## tetragonal ScClF2 in P4/mmm
r2SCAN results
mass density: 2.44 g cm⁻³
energy above the convex hull of competing phases: 28 meV/atom
cohesive energy per atom: 5.40 eV/atom

## rhombohedral InHg3Cs2 in R-3m
r2SCAN results
V/N: 35.5 Å³ per atom

## CrB in Cmcm
PBE results
shear modulus: 222.6 GPa
Young's modulus of elasticity: 536 GPa

## tetragonal AlZnCsAs2 in I-4m2
r²SCAN+rVV10 results
V/N: 25.6 Å³ per atom

## NiRe2O8 in P-3
PBE results
total magnetic moment per atom: 0.18 μB per atom

## monoclinic Na2GeOsO6 in P2_1/c
r2SCAN results
mass density: 6.56 g cm⁻³
energy above the convex hull of competing phases: 85 meV/atom
cohesive energy per atom: 4.66 eV/atom
total density of states (TDOS) at E_F: 0.28 per eV per atom

## Na2GdI5 in C2/m
r²SCAN+rVV10 results
calculated minimum direct band gap: 2.36 eV

## monoclinic CoBa2Si2O7 in C2/c
r²SCAN+U results
V/N: 15.0 Å³ per atom
experimental value: volume 14.91 Å³/atom (diffraction)

## tetragonal NaFeF4 (sodium tetrafluoroferrate) in I4_1md
a study of an altermagnet's splitting in HSE06 (with r²SCAN+U's k-mesh correction) results
average altermagnetic splitting ⟨ΔE⟩ from HSE06: 0.057 eV

## hexagonal PtNaKC2 in P6_3mc
r2SCAN results
V/N: 21.1 Å³ per atom

## trigonal V2LiF6 in P321
HSE06 results
HSE06 band gap: 1.23 eV

## RaPtF6 in R-3m
r²SCAN+rVV10 results
total magnetic moment per atom: 0.00 μB per atom